DFT results

r2SCAN+rVV10, quasi-harmonic to first order run on BiSn2Ga (I-42d, No. 122) finished: direction-averaged linear expansion coefficient α_L(300 K) computed with the r2SCAN functional = 6.0 ppm/K, mean linear CTE (300–1000 K, r2SCAN) = 6.4 ppm/K, average Grüneisen parameter at 300 K (r2SCAN) = 0.65, isochoric temperature derivative of pressure at 300 K from r2SCAN = 0.78 MPa/K
r2SCAN run on Ru3Zr3SiP2 (P-62m, No. 189) finished: compression modulus = 218 GPa
r2SCAN+rVV10 run on TaAlO4 (Pbcn, No. 60) finished: density = 7.56 g/cm^3, E_hull (compound itself excluded from the hull) = -34 meV/atom, cohesion energy = 7.18 eV per atom [experimental value: density = 7.47 g/cm³ (alumotantite)]
r2SCAN run on Ag3Ca3SiP2 (P-62m, No. 189) finished: calculated E_gap = 0.00 eV
an optimally tuned hybrid with spin-orbit coupling run on ε-Ag2V4O11 (C2/m) finished: calculated E_gap = 2.81 eV [experimental value: Ag2V4O11 (C2/m): band gap = 2.1 eV (nanostructure, UV-vis absorption)]
r2SCAN run on GaSbO4 (Cmmm) finished: modulus of rigidity = 110 GPa, modulus of elasticity in tension = 281 GPa
r2SCAN run on SnHf2O5 (Pmmn, No. 59) finished: ΔE_f = -2.97 eV per atom
HSE06 run on ScKSe2 (R-3m, No. 166) finished: total magnetic moment per atom = 0.00 Bohr magnetons per atom
r2SCAN+rVV10 run on AgPSe (Pnma) finished: total magnetic moment per atom = 0.00 Bohr magnetons per atom
r2SCAN run on Zn8Ag16Si8Se31S (P1, No. 1), (010) surface finished: surface energy σ = 0.32 J/m²
r2SCAN+rVV10 run on Cs3TaO8 (I-42m, No. 121) finished: calculated E_gap = 3.92 eV
r2SCAN run on D022 TiAl3 (I4/mmm), interstitial Au finished: change in cell volume induced by one extra gold atom = 26.4 Å^3, net spin moment change of the simulation cell after inserting one gold atom = 0.00 μB
r2SCAN run on Pt3Pd2 (I4/mmm, No. 139) finished: ΔE_f = -0.02 eV per atom
r2SCAN run on FeCa4O6 (R-3c, No. 167) finished: volume per atom = 12.3 Å³ per atom
the study of a defect in HSE06 (with r2SCAN+rVV10's lattice and size correction) run on beta-GeS2, Ta incorporated on the Ge sublattice (TaGe) finished: HSE06 donor ionization energy = 1.69 eV, HSE06 defect acceptor level above the VBM = 2.84 eV, depth of the deepest CTL from the closest band edge (HSE06 hybrid functional) = 1.69 eV
PBEsol run on TaHfN (P4/nmm, No. 129), (001) surface finished: surface energy σ = 1.99 J/m²
r2SCAN+rVV10 run on InSn2Bi (Pmmn), (001) surface finished: work function φ = 4.08 eV
r2SCAN+rVV10 run on Ti2CN (R-3m, No. 166) finished: compression modulus = 285 GPa
r2SCAN+U run on Cu3VO6 (Cmc21), (130) surface finished: surface energy σ = 0.37 J/m²
r2SCAN+rVV10 run on Al2S3 (R-3c, No. 167) finished: density = 2.91 g/cm^3, E_hull (compound itself excluded from the hull) = 28 meV/atom, cohesion energy = 4.58 eV per atom [experimental value: density = 2.36 g/cm³ (γ); Al2S3 (P61): cohesive energy = 4.59 eV per atom (heats of formation)]
r2SCAN run on Lu3SiC (Cmcm, No. 63) finished: volume per atom = 19.8 Å³ per atom
the study of a defect (r2SCAN, against HSE06's band edges) run on calcium ferrite-type Al2CaO4, In incorporated on the Ca sublattice (InCa) finished: defect formation energy for a midgap Fermi level, minimized over the allowed atomic chemical potentials = 1.10 eV
r2SCAN, for its lowest face run on Mg6LaGe2 (P4/mmm, No. 123) finished: γ_s = 0.78 J/m², work function = 3.90 eV
r2SCAN+rVV10 run on Er3As2Te (P-3m1, No. 164) finished: density = 8.68 g/cm^3, E_hull (compound itself excluded from the hull) = 3 meV/atom, DOS at the Fermi level = 0.21 per eV per atom
r2SCAN+rVV10 run on In2TeSe2 (I4_1md, No. 109), neutral vacant In site (VIn), In-rich finished: energy of formation = 3.14 eV
r2SCAN run on Al12ZnSr7O24Se2 (R3m, No. 160), (10-11) surface (remark: may be polar) finished: surface energy σ = 1.32 J/m²
PBEsol run on Zn3Ta (Pm-3m, No. 221), (211) surface finished: work function φ = 4.26 eV
r2SCAN+rVV10 run on Pb3Ba3Li (C2/m, No. 12) finished: compression modulus = 28 GPa
r2SCAN run on Ir2Fe (Immm, No. 71) finished: average formation energy E_f for a vacancy set = 1.82 eV
r2SCAN run on Sn2AuP (R-3m, No. 166), (10-14) surface finished: work function φ = 4.30 eV
r2SCAN0 run on Al15PdY16O48 (P-1, No. 2) finished: ΔE_f = -3.60 eV per atom
r2SCAN run on Ir17MgLa27 (P1, No. 1) (remark: the magnetic order is undecided) finished: total magnetic moment per atom = 0.03 Bohr magnetons per atom